BeZn2O3 in Imm2, #44
functional: optB86b-vdW
atomic volume: 10.1 Å^3/atom

Ta2NbSiC4 in P3m1, #156
functional: PBEsol
atomic volume: 13.0 Å^3/atom

InAl2P3 in Imm2, #44, pressure: 4 GPa
functional: r2SCAN
atomic volume: 21.1 Å^3/atom

BiInSb2Se6 in Cm, #8
functional: rVV10
atomic volume: 28.4 Å^3/atom

ordered Ta0.5Nb0.5WMo4 in P-1, #2, under biaxial strain of -1.2% in the (100) plane
functional: PBEsol
atomic volume: 15.5 Å^3/atom

Ca2CdTe2S in Immm
functional: optB88-vdW
atomic volume: 28.3 Å^3/atom

MgMoN2 in P6_3/mmc, #194, under biaxial strain of -4.5% in the (10-10) plane
functional: SevenNet-0 (machine-learned potential)
atomic volume: 9.5 Å^3/atom
lab value: unstrained MgMoN2 (P63/mmc): volume 9.68 Å³/atom (298 K, diffraction)

Au2Pd3In in P-6m2, #187
functional: LDA
atomic volume: 16.2 Å^3/atom

InZrF5 in Imm2
functional: vdW-DF
atomic volume: 22.9 Å^3/atom

ZrSc2Fe3Pt6 in C2/m, #12
functional: PET-OMat-S (machine-learned potential)
atomic volume: 15.5 Å^3/atom

ScAlRh2 in Fm-3m, #225
functional: mBEEF
atomic volume: 14.7 Å^3/atom

ordered Ca2SnTe0.5Se2.5 in C2/m, #12
functional: HSE06
atomic volume: 27.9 Å^3/atom

Mg5ZnS2Se2Te2 in P1, #1
functional: r2SCAN
atomic volume: 26.5 Å^3/atom

L12 CrPt3 in Pm-3m, #221, under biaxial strain of +2.25% in the (110) plane
functional: HSE06
atomic volume: 15.2 Å^3/atom
lab value: unstrained CrPt3 (Pm-3m): volume 14.52 Å³/atom (diffraction)

tetragonal yttrium niobate
functional: MACE-MPA-0 (machine-learned potential)
atomic volume: 13.0 Å^3/atom
lab value: YNbO4 (C2/c): volume 12.22 Å³/atom (diffraction)

FeCu4S4 in I-42m
functional: WC
atomic volume: 16.4 Å^3/atom